Formula & Space group & Case & measured & Functional & Remark & Result \\
\hline
LaScCu2Ni2 & P-3m1 & - & - & PET-OMat-S (machine-learned potential) & - & aggregate shear-wave velocity V$_S$ 1.654 km/s; Debye temperature Θ$_D$ from the average sound velocity 214.7 K \\
WBi$_2$O$_6$ & Aea2 & - & WBi2O6 (Pca21): formation enthalpy -1441 kJ/mol (oxide-melt solution calorimetry) & optB88-vdW & doubtful: it includes the strain energy of another functional's geometry & formation energy -1.96 eV atom⁻¹ \\
Zn$_2$Au$_4$Ce (100) & I4/mmm & t$_{film}$ = 10.4 Å & - & GGA-PBEsol & - & magnetic moment per atom 0.13 μB/atom \\
Co3NiCu3 & Imm2 & - & - & GGA-PBEsol & without LO-TO splitting & maximum zone-center phonon frequency (no LO-TO splitting) 275 cm⁻¹ \\
KICl$_2$ (001) & C2/c & t$_{film}$ = 8.7 Å & - & r2SCAN meta-GGA & - & CBM depth below vacuum 3.93 eV \\
scheelite-type VScO$_4$ & - & substitutional Ti impurity at the vanadium site, 1 in every 8 substituted & - & GGA-PBEsol & - & substitutional energy 0.37 eV \\
VTe2H & R3m & - & - & rVV10 & - & calculated smallest direct gap 1.049 eV \\
HfTiSn & P63/mmc & - & - & r2SCAN meta-GGA & - & DOS within ~0.4 eV of E$_F$ 0.716 states/eV per atom; Ti$_2$Sn–Hf$_2$Sn mixing energy (P63/mmc endmembers as reference) 73.96 meV/atom \\
BaMg2AgSi & I4mm & (100) surface, 9.1 Å film & - & GGA-PBEsol & - & DOS within ~0.2 eV of E$_F$ 0.492 states/eV per atom \\
NpOI & P4/nmm & atomically thin sheet, number of layers: 2 & - & rVV10 & doubtful & work function 3.96 eV \\
SrCsF$_3$ & R$\bar{3}$c & substitutional Ba impurity at the Cs site, 1 in every 6 substituted & - & HSE06 hybrid DFT & - & calculated max. energy gap near E$_F$ 7.724 eV; calculated energy separation between the highest filled and lowest empty states 0.000 eV \\
Zn$_2$Fe (001) & Cmcm & t$_{film}$ = 6.3 Å & - & GGA-PBEsol & - & work function 4.70 eV \\
Sn$_3$Rh$_4$Sr$_2$Sb & P$\bar{4}$m2 & neutral Sn vacancy (4-fold site), cell size N$_{atoms}$ = 30 & - & SCAN+rVV10 & - & DOS within ~0.4 eV of E$_F$ 0.557 states/eV per atom \\
SnPb$_4$Se$_2$Te$_3$ (100) & Imm2 & t$_{film}$ = 8.9 Å & - & r2SCAN+rVV10 & - & calculated E$_{gap}$ 1.02 eV \\
NiRu$_4$Y$_5$ (110) & P4/mmm & t$_{film}$ = 4.8 Å & - & r2SCAN+rVV10 & - & γ$_{surf}$ 1.57 J m-2 \\
Ag$_2$Pt$_3$ (10$\bar{1}$1) & R$\bar{3}$m & t$_{film}$ = 7.2 Å & - & r2SCAN meta-GGA & - & work function 5.04 eV \\
Sn$_3$O$_4$ & P2$_1$/c & substitutional Ag impurity at the Sn site (3-fold site), 1 in every 12 substituted & Sn3O4 (P21/c): band gap 2.46 eV (powder, nanostructure, UV-vis diffuse reflectance) & HSE06 hybrid DFT & - & calculated max. energy gap near E$_F$ 0.797 eV; calculated energy separation between the highest filled and lowest empty states 0.000 eV \\
Nb$_2$Te$_3$ (100) & C2/m & t$_{film}$ = 12.4 Å & - & v2-sregTM & - & DOS within ~0.2 eV of E$_F$ 0.483 states/eV per atom \\
Cd$_4$MgS$_3$Se$_2$ & Cm & substitutional Hg impurity at the Cd site (site 4 of 4), 1 in every 16 substituted & - & TM & doubtful: it includes the strain energy of another functional's geometry & substitutional energy 0.94 eV \\
ScYB$_4$ & P6/mmm & substitutional Zr impurity at the Y site, 1 in every 9 substituted & - & r2SCAN meta-GGA & - & unit-cell edge length a 3.208 Å; c lattice constant 7.378 Å; mean distance between the dopant and its 12 nearest neighbours 2.658 Å; relative change in volume per atom -0.906 % \\
Ga$_2$MnV$_3$C$_2$ & P3m1 & - & - & PBEsol+DMFT & - & highest long-lived on-site d-electron moment in the paramagnetic (PM) phase 1.069 μB; largest instantaneous d-electron local moment 2.158 μB \\
GaCu$_2$PdSc$_4$ & R$\bar{3}$m & - & - & r2SCAN meta-GGA & - & DOS within ~0.2 eV of E$_F$ 0.684 states/eV per atom \\
AlFeLa$_2$O$_6$ (100) & I4/m & t$_{film}$ = 5.4 Å & - & r2SCAN meta-GGA & not the ground state & ionisation energy 4.87 eV \\
TiZr$_2$C$_3$ & I4/mmm & neutral H at an interstitial site, cell size N$_{atoms}$ = 30 & - & SCAN+rVV10 & - & DOS within ~0.4 eV of E$_F$ 0.155 states/eV per atom \\